2H-MoTe2 (space group P63/mmc), -1.5% uniaxial strain along [0001], other dimensions held by HSE06 => calculated lowest direct bandgap 1.399 eV; vs experimental value: unstrained MoTe2 (P63/mmc): smallest direct gap 1.06 eV (spectroscopic ellipsometry)
Sn4S2SeTe (space group R3m, #160) by r2SCAN (remark: doubtful: it includes the strain energy of another functional's geometry) => heat of formation -0.3 eV per atom
InGaAl3Sb5 (space group Imm2, #44) by PBEsol => volume per atom 30 Å³ per atom
BiSbTe3 (space group P2_1/m, #11) by r2SCAN (remark: without LO-TO splitting) => highest Γ-point phonon frequency 163 1/cm; vs experimental value: BiSbTe3 (alloy, R-3m): highest zone-centre phonon 155.5 cm⁻¹ (Raman)
L12 titanium trialuminide, under uniaxial strain of -0.5% in the [110] direction by PBEsol (remark: without LO-TO splitting) => highest Γ-point phonon frequency 357 1/cm
LaFClI (space group R3m, #160), (0001) plane strained biaxially by -1.5% by HSE06+BSE (remark: doubtful) => ground-state direct-exciton binding energy 0.833 eV, energy of the first bright exciton 3.227 eV, RI at 589 nm (incl. excitons) 2.117
TiIrAl5 (space group P4/mmm, #123) by HSE06 => calculated energy gap 0.0 eV
Mg2Hg2S3Te (space group Cmmm, #65) by PBEsol => softest optical mode frequency at q = 0 (negative if unstable) 38.68 1/cm